{"formula": "Ag4PdCa5", "sg": "P4/mmm", "case": "[100] axis strained uniaxially by -0.5%", "xc": "DFT (r2SCAN)", "lattice parameter c [Å]": 18.36, "crystallographic density Dx [g/cm^3]": 5.053, "avg. NN distance rNN [Å]": 3.146, "shortest Pd–neighbor distance in the first coordination shell [Å]": 3.073, "longest Pd–X distance (X = first-shell neighbor) [Å]": 3.073, "⟨ε⊥⟩ [%]": 0.160}
{"formula": "BaPtHgGa2", "sg": "I-4m2", "xc": "DFT (r2SCAN)", "remark": "doubtful", "lattice parameter c [Å]": 10.34}
{"formula": "InHf3N2", "sg": "P6_3/mmc", "case": "external pressure of 16 GPa", "xc": "DFT (r2SCAN)", "remark": "doubtful", "lattice parameter c [Å]": 19.69}
{"formula": "D1a Ni4W", "case": "(110) biaxial strain, ε = +3%", "xc": "DFT (r2SCAN)", "lattice parameter c [Å]": 3.623, "crystallographic density Dx [g/cm^3]": 11.89, "avg. NN distance rNN [Å]": 2.503, "shortest W–neighbor distance in the first coordination shell [Å]": 2.507, "longest W–X distance (X = first-shell neighbor) [Å]": 2.592, "strain perpendicular to the (110) plane [%]": -3.120, "measured": "unstrained Ni4W (β, D1a MoNi4-type, I4/m): a = 5.73, c = 3.533 Å"}
{"formula": "phenacite-type germanium nitride", "case": "(11-20) biaxial strain, ε = +2%", "xc": "hybrid DFT (HSE06)", "lattice parameter c [Å]": 3.136, "crystallographic density Dx [g/cm^3]": 5.181, "avg. NN distance rNN [Å]": 1.841, "shortest Ge–neighbor distance in the first coordination shell [Å]": 1.834, "longest Ge–X distance (X = first-shell neighbor) [Å]": 1.860, "strain perpendicular to the (11-20) plane [%]": -1.598, "measured": "unstrained Ge3N4 (rhombohedral, R-3): density 5.25 g/cm³ (pycnometry); unstrained Ge3N4 (β, P63/m): a = 8.028, c = 3.077 Å"}
{"formula": "Nb4O5", "sg": "P4_2/nmc", "case": "(100) biaxial strain, ε = +1.2%", "xc": "DFT (r2SCAN)", "lattice parameter c [Å]": 4.868, "crystallographic density Dx [g/cm^3]": 6.938, "avg. NN distance rNN [Å]": 2.102, "shortest O–neighbor distance in the first coordination shell [Å]": 2.087, "longest O–X distance (X = first-shell neighbor) [Å]": 2.215, "strain perpendicular to the (100) plane [%]": -1.088, "measured": "unstrained Nb4O5 (P42/nmc): a = 6.651, c = 4.814 Å (diffraction)"}
{"formula": "akimotoite (magnesium metasilicate)", "case": "(11-20) biaxial strain, ε = -1.5%", "xc": "hybrid DFT (HSE06)", "lattice parameter c [Å]": 13.35, "crystallographic density Dx [g/cm^3]": 3.905, "avg. NN distance rNN [Å]": 1.795, "shortest Si–neighbor distance in the first coordination shell [Å]": 1.748, "longest Si–X distance (X = first-shell neighbor) [Å]": 1.831, "strain perpendicular to the (11-20) plane [%]": 0.816, "measured": "MgSiO3 (akimotoite (ilmenite type), R-3): a = 4.735, c = 13.576 Å (298 K, after decompression from high-pressure run); unstrained MgSiO3 (ilmenite structure, R-3): density 3.795 g/cm³ (298 K)"}
{"formula": "Ni2RhW", "sg": "I4/mmm", "case": "(100) biaxial strain, ε = -0.5%", "xc": "DFT (r2SCAN)", "lattice parameter c [Å]": 7.435, "crystallographic density Dx [g/cm^3]": 13.48, "avg. NN distance rNN [Å]": 2.588, "shortest W–neighbor distance in the first coordination shell [Å]": 2.588, "longest W–X distance (X = first-shell neighbor) [Å]": 2.618, "strain perpendicular to the (100) plane [%]": 0.615}
{"formula": "Mo3Ti", "sg": "R-3m", "case": "(11-20) biaxial strain, ε = +3%", "xc": "DFT (r2SCAN)", "lattice parameter c [Å]": 2.875, "crystallographic density Dx [g/cm^3]": 8.639, "avg. NN distance rNN [Å]": 2.686, "shortest Mo–neighbor distance in the first coordination shell [Å]": 2.686, "longest Mo–X distance (X = first-shell neighbor) [Å]": 2.875, "strain perpendicular to the (11-20) plane [%]": -2.947}
{"formula": "AgKC2N2", "sg": "R-3m", "xc": "hybrid DFT (HSE06)", "lattice parameter c [Å]": 27.87, "crystallographic density Dx [g/cm^3]": 2.170, "avg. NN distance rNN [Å]": 1.598, "measured": "AgKC2N2 (P-31c): density 2.36 g/cm³"}
{"formula": "Ti8SiC3", "sg": "R-3m", "case": "(10-10) biaxial strain, ε = +2.4%", "xc": "DFT (r2SCAN)", "lattice parameter c [Å]": 16.52, "crystallographic density Dx [g/cm^3]": 4.026, "avg. NN distance rNN [Å]": 2.134, "shortest C–neighbor distance in the first coordination shell [Å]": 2.090, "longest C–X distance (X = first-shell neighbor) [Å]": 2.175, "strain perpendicular to the (10-10) plane [%]": -1.292}
{"formula": "Ti4Ru5Al", "sg": "P4/mmm", "case": "-1.2% uniaxial strain along [100]", "xc": "DFT (r2SCAN)", "lattice parameter c [Å]": 15.25, "crystallographic density Dx [g/cm^3]": 8.501, "avg. NN distance rNN [Å]": 2.617, "shortest Ru–neighbor distance in the first coordination shell [Å]": 2.594, "longest Ru–X distance (X = first-shell neighbor) [Å]": 2.688, "⟨ε⊥⟩ [%]": 0.255}
{"formula": "HfRb4Se4", "sg": "I-42m", "xc": "hybrid DFT (HSE06)", "remark": "doubtful: two programs disagree under PBEsol", "lattice parameter c [Å]": 13.92}
{"formula": "Sr2NaKCl6", "sg": "R3", "case": "(10-10) biaxial strain, ε = -2.4%", "xc": "hybrid DFT (HSE06)", "lattice parameter c [Å]": 19.27, "crystallographic density Dx [g/cm^3]": 2.417, "avg. NN distance rNN [Å]": 2.868, "shortest Cl–neighbor distance in the first coordination shell [Å]": 2.822, "longest Cl–X distance (X = first-shell neighbor) [Å]": 3.240, "strain perpendicular to the (10-10) plane [%]": 2.564}
{"formula": "stannite Cu2HgGeS4", "sg": "I-42m", "case": "-2% uniaxial strain along [100]", "xc": "hybrid DFT (HSE06)", "lattice parameter c [Å]": 10.68, "crystallographic density Dx [g/cm^3]": 5.461, "avg. NN distance rNN [Å]": 2.300, "shortest Cu–neighbor distance in the first coordination shell [Å]": 2.325, "longest Cu–X distance (X = first-shell neighbor) [Å]": 2.327, "⟨ε⊥⟩ [%]": 0.795, "measured": "unstrained Cu2HgGeS4 (low-temperature tetragonal, I-42m): density 5.5339 g/cm³ (calculated from X-ray cell); unstrained Cu2HgGeS4 (stannite, I-42m): a = 5.487, c = 10.543 Å (300 K)"}
{"formula": "Sc5PSe4", "sg": "I4/m", "case": "[100] axis strained uniaxially by -0.8%", "xc": "DFT (r2SCAN)", "lattice parameter c [Å]": 5.431, "crystallographic density Dx [g/cm^3]": 4.714, "avg. NN distance rNN [Å]": 2.621, "shortest Sc–neighbor distance in the first coordination shell [Å]": 2.519, "longest Sc–X distance (X = first-shell neighbor) [Å]": 2.897, "⟨ε⊥⟩ [%]": 0.170}
{"formula": "NbCo2", "sg": "P63/mmc", "case": "-4.5% biaxial strain in the (10-10) plane", "xc": "DFT (PBEsol)", "lattice parameter c [Å]": 7.307, "crystallographic density Dx [g/cm^3]": 10.02, "avg. NN distance rNN [Å]": 2.377, "shortest Nb–neighbor distance in the first coordination shell [Å]": 2.617, "longest Nb–X distance (X = first-shell neighbor) [Å]": 2.932, "strain perpendicular to the (10-10) plane [%]": 4.167}
{"formula": "delafossite LaCuO2", "sg": "R-3m", "case": "-1.6% biaxial strain in the (10-10) plane", "xc": "hybrid DFT (HSE06)", "lattice parameter c [Å]": 16.76, "crystallographic density Dx [g/cm^3]": 5.483, "avg. NN distance rNN [Å]": 1.949, "shortest La–neighbor distance in the first coordination shell [Å]": 2.418, "longest La–X distance (X = first-shell neighbor) [Å]": 2.448, "strain perpendicular to the (10-10) plane [%]": 1.403, "measured": "unstrained LaCuO2 (delafossite, R-3m): a = 3.833, c = 17.092 Å"}
{"formula": "SnTa2ZrSe8", "sg": "P2/m", "case": "[010] axis strained uniaxially by +2%", "xc": "r²SCAN+rVV10", "remark": "doubtful: two programs disagree under rev-vdW-DF2", "lattice parameter c [Å]": 9.069, "⟨ε⊥⟩ [%]": -0.089}
{"formula": "Pd2Ta5", "sg": "I4/mmm", "case": "[100] axis strained uniaxially by +2.4%", "xc": "DFT (r2SCAN)", "lattice parameter c [Å]": 22.06, "crystallographic density Dx [g/cm^3]": 15.39, "avg. NN distance rNN [Å]": 2.781, "shortest Ta–neighbor distance in the first coordination shell [Å]": 2.724, "longest Ta–X distance (X = first-shell neighbor) [Å]": 3.365, "⟨ε⊥⟩ [%]": -0.907}
{"formula": "MoWTa2Se8", "sg": "P-6m2", "case": "[11-20] axis strained uniaxially by +0.8%", "xc": "r²SCAN+D3(BJ)", "lattice parameter c [Å]": 25.89, "crystallographic density Dx [g/cm^3]": 8.221, "avg. NN distance rNN [Å]": 2.558, "shortest Ta–neighbor distance in the first coordination shell [Å]": 2.574, "longest Ta–X distance (X = first-shell neighbor) [Å]": 2.582, "⟨ε⊥⟩ [%]": -0.159}
{"formula": "SiBiSe3", "sg": "R-3", "xc": "HSE06+D3", "remark": "doubtful: two programs disagree under rev-vdW-DF2", "lattice parameter c [Å]": 20.99}
{"formula": "anti-Ruddlesden–Popper Bi2Ca4O", "case": "[100] axis strained uniaxially by +0.5%", "xc": "hybrid DFT (HSE06)", "lattice parameter c [Å]": 16.53, "crystallographic density Dx [g/cm^3]": 5.282, "avg. NN distance rNN [Å]": 2.716, "shortest Ca–neighbor distance in the first coordination shell [Å]": 2.370, "longest Ca–X distance (X = first-shell neighbor) [Å]": 2.699, "⟨ε⊥⟩ [%]": -0.107, "measured": "unstrained Bi2Ca4O (I4/mmm): c = 16.505 Å"}
{"formula": "Zr5Se4", "sg": "I4/m", "case": "-1% uniaxial strain along [110]", "xc": "DFT (r2SCAN)", "lattice parameter c [Å]": 3.671, "crystallographic density Dx [g/cm^3]": 6.429, "avg. NN distance rNN [Å]": 2.775, "shortest Se–neighbor distance in the first coordination shell [Å]": 2.758, "longest Se–X distance (X = first-shell neighbor) [Å]": 2.880, "⟨ε⊥⟩ [%]": 0.332}